First-principles data

| formula | space group | system | lab value | theory | calculated smallest valence-to-conduction band gap at the same k-point [eV] |
|---|---|---|---|---|---|
| cubic BN | No. 216 | (110) surface plane, 11.5 Å thick layer | BN (hexagonal (layered), P63/mmc): smallest direct gap = 6.42 eV (film, 300 K, photocurrent excitation spectroscopy) | r2SCAN | 3.590 |